DFT results

[PET-OMat-S (machine-learned potential)] ordered PbS0.8Se0.2 in I4/mmm: volume = 28 Å³/atom
[PBEsol] Ag3PS4 (silver thiophosphate) in Pmn2_1: volume = 21 Å³/atom [expt.: volume 21.32 Å³/atom (diffraction)]
[PBEsol] GeSb2Se4 in R-3m: formation energy = -0.1 eV/atom
[PBE] Ni3Er2Si5 in Ibam: volume = 15 Å³/atom
[SevenNet-l3i5+D3(BJ) (machine-learned potential)] SnTiBa2O6 in P4/mmm: formation energy = -2.7 eV/atom
[HSE06] W4S3Se3Te2 in P3m1: calculated smallest direct gap = 1.248 eV
[CHGNet 0.3.0 (machine-learned potential)] PbZrO3 (PZO) in Amm2: lowest optical phonon at the zone centre (negative if imaginary) = -36.13 cm⁻¹
[PBE] BaSrGa2As2 in Pm: volume = 28 Å³/atom
[PET-OMat-S (machine-learned potential)] SrIr2 in Fd-3m, -1.2% uniaxial strain along [111]: energy relative to the unstrained cell = 1.110 meV/atom, uniaxial stress, positive in tension = -1.517 GPa
[PBEsol] InGaAsP in Cm (remark: doubtful: the gap is so narrow that the bands may be crossed or inverted): calculated band gap = 0.1 eV
[EAM (force field)] gamma-CuTi in P4/nmm, ε_[100] = +1.6%, uniaxial: energy relative to the unstrained cell = 0.150 meV/atom, uniaxial stress, positive in tension = 0.236 GPa
[PBE] PtSnSe4, freestanding sheet: electron affinity = 4.6 eV